Computed values

RPBE run on antifluorite Be2B [Fm-3m] finished: volume = 8.1 Å³ per atom [experiment: volume 8.49 Å³/atom (diffraction)]
optB88-vdW run on Fe2P-type Pt2Ge finished: volume = 15.9 Å³ per atom
r²SCAN+D3 run on InCl3 [C2/m] finished: volume = 26.6 Å³ per atom
BEEF-vdW run on LiH [Fm-3m] finished: volume = 8.1 Å³ per atom [experiment: volume 8.16 Å³/atom (diffraction)]
optB88-vdW run on Ta2NiS5 [Cmcm] finished: volume = 19.9 Å³ per atom
PBE+D3 run on CaC2-type KO2 finished: volume = 16.9 Å³ per atom [experiment: volume 18.16 Å³/atom (diffraction)]
r2SCAN run on Sr(OH)2 [Pnma] finished: volume = 11.6 Å³ per atom
r2SCAN run on C15 HfV2 [Fd-3m] finished: volume = 16.8 Å³ per atom [experiment: volume 16.80 Å³/atom (diffraction)]
r²SCAN+rVV10 run on γ′-Ni3Al [Pm-3m] finished: volume = 10.9 Å³ per atom
r²SCAN+D3 run on Fe2VSn [Fm-3m] finished: volume = 13.5 Å³ per atom [experiment: volume 13.23 Å³/atom (diffraction)]
HSE06+D3 run on Na2ZnGe2S6 [Cc] finished: volume = 21.9 Å³ per atom [experiment: volume 22.68 Å³/atom (293 K, diffraction)]
OFR2 run on NbFeSb [F-43m] finished: volume = 17.2 Å³ per atom